First-principles data

| formula | space group | case | method | remark | result | observed |
|---|---|---|---|---|---|---|
| Al2SeS | - | sheet, two layers, parallel, Se over Al | r2SCAN+D4 | - | computed band gap E_g 2.05 eV | - |
| orthorhombic Cu2InSb | No. 31 | - | DFT-LDA | - | N(E) within ~0.4 eV of E_F 0.320 states/eV per atom | - |
| tetragonal LaCoNiGe2 | No. 129 | 1 + 1 superlattice | DFT-LDA | doubtful | magnetic moment 0.09 μB/atom | - |
| TiVO4 | Cmmm | 1 + 1 superlattice | GGA-PBE | - | N(E) within ~0.4 eV of E_F 0.425 states/eV per atom; near-E_F spin polarization 90.36 %; maximum local spin moment 0.820 Bohr magnetons | - |
| HfCo2 | Fd-3m | - | r2SCAN meta-GGA | - | N(E) within ~0.4 eV of E_F 1.252 states/eV per atom | - |
| orthorhombic SnPbSi2CGe3 | No. 25 | 1 + 1 superlattice | r2SCAN meta-GGA | - | E_f 0.34 eV/atom | - |
| vanadium disulfide | - | freestanding sheet | r2SCAN meta-GGA | - | maximum local spin moment 0.970 Bohr magnetons | - |
| Hf2Zr2NbVN6 | P3m1 | 2 + 2 superlattice | GGA-PBE | - | mass per unit volume 9.445 g/cc; average nearest-neighbor distance 2.217 angstrom; lattice parameter a 3.186 angstrom; cell parameter along the c axis 30.70 angstrom; average distance d_avg from V to the 6 nearest atoms 2.164 angstrom; average distance d_avg from Nb to the 6 nearest atoms 2.243 angstrom | - |
| ZB gallium(III) arsenide | - | - | r2SCAN meta-GGA | - | hardness (Vickers, empirical estimate) 7.102 GPa; aggregate compressional wave velocity V_P 5.107 km s⁻¹; polycrystalline shear wave velocity 2.994 km s⁻¹; Θ_D (elastic) 348.1 K | Knoop hardness = 7.35 GPa (Knoop microindentation), longitudinal speed of sound = 5.24 km/s, transverse speed of sound = 3.35 km/s (300 K), Debye temperature = 360 K (effective value at 300 K) |
| trigonal NaCuIn2I8 | No. 156 | 1 + 1 superlattice | DFT-LDA | - | N(E) within ~0.4 eV of E_F 0.749 states/eV per atom; maximum local spin moment 0.000 Bohr magnetons | - |
| lead(II) selenide | - | freestanding sheet, two layers, parallel, Pb over a hollow | r2SCAN meta-GGA | doubtful | ionization potential (IP) 6.23 eV | - |
| orthorhombic HZO | No. 51 | 2 + 2 superlattice | GGA-PBEsol | - | electron effective mass m* 0.66 m0 | - |
| rhombohedral CsLuS2 | No. 166 | - | GGA-PBEsol | - | E_f -1.86 eV/atom | - |
| orthorhombic YBiO2Cl2 | No. 25 | 3 + 3 superlattice | DFT-LDA | - | mass per unit volume 6.545 g/cc; average nearest-neighbor distance 2.466 angstrom; lattice parameter a 3.794 angstrom; b 11.49 angstrom; cell parameter along the c axis 6.997 angstrom; average distance d_avg from Y to the 4 nearest atoms 2.236 angstrom | - |
| tetragonal Mg3Zn3S2Se4 | No. 115 | 1 + 1 superlattice | GGA-PBEsol | - | volume 23.1 Å³/atom | - |
| PtSe2 | - | sheet, two layers, parallel, Se over Se | PBE+D3(BJ) | - | E_vac − E_CBM 4.49 eV | - |
| monoclinic GaAlO3 | No. 8 | - | r2SCAN meta-GGA | - | electron effective mass m* 0.34 m0 | - |
| Ag2GaAlO4 | P-3m1 | - | GGA-PBE | - | volume 11.9 Å³/atom | - |
| tetragonal GaNiZn2Sb2 | No. 115 | 2 + 2 superlattice | DFT-LDA | - | N(E) within ~0.4 eV of E_F 0.393 states/eV per atom | - |
| trigonal GaAlP2 | No. 156 | - | GGA-PBE | - | hole conductivity effective mass (directional harmonic mean) 0.330 m0 | - |
| MoSTe | - | freestanding sheet, two layers, parallel, Te over Mo | r2SCAN+D3(BJ) | - | lattice parameter a 3.352 angstrom; average nearest-neighbor distance 2.520 angstrom; height difference Δz between the highest and lowest atoms 10.02 angstrom; centre-to-centre interlayer spacing 6.669 angstrom | - |
| molybdenum diselenide | - | freestanding sheet, two layers, turned 180°, Se over a hollow | HSE06@PBE | - | computed smallest direct gap 2.083 eV | - |
| orthorhombic SrSeS | No. 67 | 2 + 2 superlattice | r2SCAN meta-GGA | - | mass per unit volume 3.788 g/cc; average nearest-neighbor distance 2.538 angstrom; lattice parameter a 5.828 angstrom; b 10.26 angstrom; cell parameter along the c axis 11.65 angstrom; mean S NN distance 2.136 angstrom | - |
| rhombohedral ditungsten nitride | No. 166 | - | DFT-LDA | - | E_f -0.37 eV/atom | W2N (Fm-3m): formation enthalpy = -17 kcal/mol (298 K) |